Calculated properties

AlTiSc₂O (P4/mmm)
functional: HSE06
atomic volume: 15.7 A^3/atom

Ni₂ZnCa₂ (Immm), +0.8% biaxial strain in the (100) plane
functional: HSEsol
atomic volume: 18.8 A^3/atom

ZnPbSSe (P3m1)
functional: r²SCAN
atomic volume: 25.5 A^3/atom

WNb₂TiP₄ (Pmm2)
functional: optB86b-vdW
atomic volume: 15.3 A^3/atom

GaPSe₄ (P-42c), at 1 GPa
functional: PBEsol+D3(BJ)
remark: doubtful: it relaxed to a cell whose proportions differ from the given one's by over 8%
atomic volume: 24.1 A^3/atom

rock-salt calcia, -0.8% biaxial strain in the (111) plane
functional: r2SCAN+D3(BJ)-ATM
atomic volume: 13.5 A^3/atom
lab value: unstrained CaO (Fm-3m): volume = 13.92 Å³/atom (298 K, diffraction)

GeSbSe₃ (R-3)
functional: optPBE-vdW
atomic volume: 28.4 A^3/atom

orthorhombic CuSrO₂, -3% biaxial strain in the (010) plane
functional: PET-OMAD-S (machine-learned potential)
atomic volume: 13.5 A^3/atom

Ca2SnSe3 (Immm)
functional: PET-OMAD-S (machine-learned potential)
atomic volume: 25.9 A^3/atom

Fe₃W (Pm-3m)
functional: r²SCAN
atomic volume: 12.0 A^3/atom

ScLuB₄ (Pmmm)
functional: PET-OMat-S (machine-learned potential)
atomic volume: 10.7 A^3/atom

Cu₃Mg₂P (R-3m)
functional: r²SCAN
atomic volume: 13.9 A^3/atom

CoReB₂ (Amm2)
functional: r²SCAN
atomic volume: 8.9 A^3/atom

NiAl₃ (nickel trialuminide) (C2/m), +1% uniaxial strain along [100]
functional: PET-OMAD-S (machine-learned potential)
atomic volume: 13.9 A^3/atom

BaHfAs2 (R-3m)
functional: LDA
atomic volume: 25.0 A^3/atom

CoBiS (Pmn21), +0.75% biaxial strain in the (010) plane
functional: r2SCAN-L
atomic volume: 18.6 A^3/atom